Calculated properties

Experimentally, KYS2 (R-3m) has a band gap of 4.01 eV (doped, band edge in photoluminescence excitation).
Q: What does HSE06 give for KYS2 [R-3m]?
A: The calculated band gap is 3.32 eV.

Q: What does r²SCAN+D3(BJ)-ATM give for SeO2 [P41212]?
A: The calculated band gap is 2.88 eV.